DFT results

* Mg2Cd2HgTe5 (Imm2): r2SCAN+SOC calculated band-gap energy 1.21 eV
* Ba6ZrS8 (Fm-3m), neutral Ba-site vacancy (VBa), 30 atoms/cell: r2SCAN meta-GGA mean outward NN displacement Δr around the defect 0.114 Å, max. displacement of host atoms 0.177 Å
* Cu3SbSe4 (I-42m), vanadium replacing Sb, 1-in-4 replacement: DFT (PBEsol) density of states within about 0.4 eV of the Fermi energy 0.407 states/eV per atom
* Ba3CaRh2O9 (P-3m1), Al replacing Rh (AlRh), 1-in-4 replacement: HSEsol (remark: doubtful: the cell isn't fully relaxed) density of states within about 0.4 eV of the Fermi energy 0.128 states/eV per atom, spin polarization near the Fermi level -66.12 %, net spin magnetisation per cell 8 μB, largest atomic spin magnetic moment 1.376 μB
* PtIn5 (C2/m): vdW-DF-C09 density of states within about 0.4 eV of the Fermi energy 0.256 states/eV per atom
* Ti4Fe3Ir (P4/mmm): r2SCAN meta-GGA (remark: doubtful) magnetic moment 0.12 Bohr magnetons per atom
* La3AuZn2 (P4/mmm), (1 1 0)-oriented surface, 5.3 Å thick film: HISS work function 2.86 eV
* Cr3Si-type Mo3Sn, Y replacing Mo (YMo), 1-in-24 replacement: DFT (PBEsol) density of states within about 0.4 eV of the Fermi energy 0.562 states/eV per atom
* Cd4HgTeSSe3 (Pm): B1WC (remark: doubtful: it includes the strain energy of another functional's geometry) enthalpy of mixing ΔH_mix from the R3m end members Cd4HgS2Se3 and Cd4HgTe2Se3 0.388 meV/atom
* Ti3NbRu4 (P4/mmm), (1 1 0)-oriented surface, 6.5 Å thick film: DFT (PBEsol) work function 4.64 eV
* In8GaSn6 (R-3): DFT (PBEsol) cell length a 8.395 Å, c-axis lattice parameter 19.14 Å
* Nb3Mo2Ru (Cmmm), (0 1 0)-oriented surface, 20.2 Å thick film: HSE06 hybrid DFT (remark: doubtful: it includes the strain energy of another functional's geometry) surface energy γ 2.84 J/m^2
* Y2Co4Si3P (P4mm), neutral H interstitial (H(i)), 40 atoms/cell: DFT-LDA density of states within about 0.4 eV of the Fermi energy 0.629 states/eV per atom, net spin magnetisation per cell 2.637 μB, largest atomic spin magnetic moment 0.356 μB
* Pt3Te8 (R-3), neutral Te-site vacancy (VTe) (2-fold site), 33-atom supercell, Te-rich conditions: r2SCAN meta-GGA ΔEf 0.96 eV
* YMn2GeSi, slab cut parallel to the (100) plane, about 8 Å thick, with iron in place of the outermost manganese: r2SCAN meta-GGA (remark: doubtful) work function 4.20 eV
* Sr2Ni4Ga3Sn (C222), Zn substituting for Ni (site 2 of 3), 1 in 12: r2SCAN meta-GGA substitution energy 0.19 eV
* α-UO3 (P-3m1), (10-10)-oriented surface, 9.8 Å thick film: HSE06 hybrid DFT calculated direct band gap 3.085 eV; vs experiment: bulk UO3 (P21): band gap = 2.17 eV (experimental value quoted from Idriss)
* CuSeO4 (C2/c), neutral Se-site vacancy (VSe), 36 atoms/cell: DFT-LDA net spin magnetisation per cell 1.999 μB, largest atomic spin magnetic moment 0.549 μB
* TiTaNi2Al4 (Pmm2): optB86b-vdW heat of formation -0.32 eV/atom
* AuNiSb (F-43m): DFT (PBEsol) average volume per atom 17.9 Å³ per atom
* Ba2La2SbAs (Cmcm): HSE06 hybrid DFT heat of formation -1.03 eV/atom
* MgZn2O3 (C2221), Cu replacing Mg (CuMg), 1-in-8 replacement: SevenNet-l3i5 (machine-learned potential) substitution energy 4.87 eV
* Cd4Hg3Te7 (C2), S replacing Te (STe) (site 5 of 7), 1-in-14 replacement: r2SCAN meta-GGA substitution energy -0.31 eV
* Fe3Al2Si (P63/mmc), (10-10)-oriented surface, 8.3 Å thick film: PBEsol+DMFT calculated band-gap energy 0.00 eV